Calculations on a sheet of Hf3GeSe6S2 with HSE06 yield an electron work function of 6.38 eV.
Calculations on the (001) surface of FeSi-type RuSi (space group P2_13) (9.4 Å film) with PBE yield an electron work function of 4.60 eV.
With PBE, we obtain for a film, in (11-20) orientation, of Ti (about 7 Å thick, with Ni for the outermost Ti) an electron work function of 4.52 eV.
Calculations on an ultrathin sheet of S2Ta (space group R-3m) (3 layers) with PBE+D3(BJ) yield an electron work function of 5.09 eV. In the lab, S2Ta (P63/mmc) shows a work function of 5.6 eV.
Calculations on the (11-20) surface of gray As (space group R-3m) (9.5 Å film) with vdW-DF2 yield an electron work function of 4.89 eV. Experiment gives As (R-3m) a work function of 3.75 eV (flagged relatively uncertain, photoemission).
With LDA, we obtain for a sheet of SbGaSe2Te (space group R3m) (2 layers) (remark: doubtful) an electron work function of 4.38 eV.
Calculations on the (10-10) surface of CoNiSi4 (space group R-3m) (4.4 Å film) with PBEsol yield an electron work function of 4.62 eV.
With vdW-DF-cx, we obtain for lead replacing indium (Pb_In) (next to 1 S and 3 Se) in a sheet of In2SSe2 (12.5% Pb) (remark: doubtful) an electron work function of 6.05 eV.
Calculations on a film, in (010) orientation, of GeNi4Si (about 10 Å thick (on the ordered crystal's own axes), with Pt for the outermost Ge) with PBE yield an electron work function of 4.42 eV.
Calculations on an ultrathin sheet of HfSeTe (space group P3m1) (4 layers) with PW91 (remark: doubtful) yield an electron work function of 4.91 eV.
Calculations on the (001) surface of B20 CoSi (8.9 Å film) with PW91 yield an electron work function of 4.56 eV. When CoSi (P213) is measured, the work function is 4.87 eV (polycrystal).
Calculations on the (100) surface of rutile O2V (11.3 Å film) with PBEsol yield an electron work function of 5.76 eV. Experiment gives O2V (P21/c) a work function of 4.81 eV.
Calculations on the (110) surface of Al3NbPt2 (space group Pmc2_1) (11.2 Å film) with PBE yield an electron work function of 4.48 eV.
Calculations on the (0001) surface of corundum-type O3Ti2 (4.6 Å film) with PBE yield an electron work function of 3.28 eV. In the lab, O3Ti2 (R-3c) shows a work function of 3.9 eV (single crystal, (10-12) face, UHV cleaved).
With RPBE, we obtain for a film, in (100) orientation, of O2Ru (about 11 Å thick, with S for the outermost O) an electron work function of 5.41 eV.
With PBE, we obtain for the (010) surface of Ca2PtZn (space group Amm2) (4.2 Å film) an electron work function of 2.73 eV.
Calculations on a film, in (110) orientation, of Au (about 9 Å thick) with PBEsol yield an electron work function of 5.08 eV.
With PBEsol, we obtain for the (110) surface of CoRuTa2 (space group P4/mmm) (6.4 Å film) (remark: not the ground state) an electron work function of 4.57 eV.
With PBEsol, we obtain for the (11-20) surface of PtSeTe (space group P3m1) (9.8 Å film) an electron work function of 4.75 eV.
With PBEsol, we obtain for the (010) surface of Y2Re2AlSb (space group Amm2) (4.2 Å film) an electron work function of 3.71 eV.
Calculations on a film, in (110) orientation, of Al (about 10 Å thick, with Co for the outermost Al) with PBE yield an electron work function of 4.57 eV.
Calculations on the (10-10) surface of AuPdSn2 (space group P-3m1) (10.8 Å film) with PBEsol yield an electron work function of 4.34 eV.
Calculations on Br substituting for Te (site 1 of 3) in a sheet of Sb4S3Te3 (1 in 6) with HSE06 (remark: doubtful) yield an electron work function of 4.93 eV.
Calculations on the (10-11) surface of GeSb2Se2Te2 (space group R-3m) (7.1 Å film) with PBEsol yield an electron work function of 4.60 eV.
Calculations on the (100) surface of AgCuAl (space group C2/m) (6.6 Å film) with PBEsol yield an electron work function of 4.64 eV.
With r2SCAN, we obtain for Al substituting for Pb in a sheet of PbO (6.25% Al) an electron work function of 2.09 eV.
With r2SCAN+rVV10, we obtain for the (10-10) surface of MoN (space group P6_3/mmc) (7.4 Å film) an electron work function of 4.84 eV. In the lab, MoN (phase not stated) shows a work function of 5.33 eV (capacitor top electrode material).
With PBE, we obtain for the (010) surface of NbO4Ti (space group Cmmm) (6.8 Å film) an electron work function of 4.18 eV.
Calculations on a film, in (101) orientation, of CuO (about 8 Å thick) with PBEsol yield an electron work function of 5.44 eV.
Calculations on the (001) surface of MnP-type NiSi (space group Pnma) (13.8 Å film) with revPBE yield an electron work function of 4.32 eV. Experiment gives NiSi (Pnma) a work function of 4.82 eV.
With LDA, we obtain for the (010) surface of Ge3SiW2 (space group Amm2) (9.4 Å film) an electron work function of 4.70 eV.
Calculations on a sheet of TaMo2S5Se (space group Cm) (1 layer) with PBE+D3(BJ) (remark: doubtful) yield an electron work function of 5.80 eV.